crystal & space group & system & method & remark & result & measured \\
\hline
γ-InSe & - & two-dimensional (2D) nanosheet, 1 layer & DFT (LDA) & - & CBM depth below vacuum 4.52 eV & InSe (layered, R3m): electron affinity 4.45 eV (few layers) \\
Ga3AlN4 & P-43m & neutral Ga-on-Al antisite, 32-atom cell & PBE+D3(BJ) & - & calculated largest energy gap near the Fermi level 2.021 eV; calculated E$_{LUMO}$ − E$_{HOMO}$ 2.021 eV & Ga3AlN4 (alloy, P63mc): band gap 3.95 eV (film, 106 nm, 300 K, spectroscopic ellipsometry) \\
orthorhombic Co$_{4}$HfZrSi$_{4}$ & No. 65 & - & DFT (LDA) & doubtful: it includes the strain energy of another functional's geometry & alloy formation enthalpy from the I4/mmm parent compounds Co$_{2}$HfSi$_{2}$ and Co$_{2}$ZrSi$_{2}$ 0.209 meV/atom & - \\
Y2Sc3AlN6 & P3m1 & Ba substituting for Y (site 2 of 2), 16.7% Ba & DFT (LDA) & doubtful & net spin magnetisation per cell 0.271 Bohr magnetons; maximum spin magnetic moment on a single atom 0.029 Bohr magnetons & - \\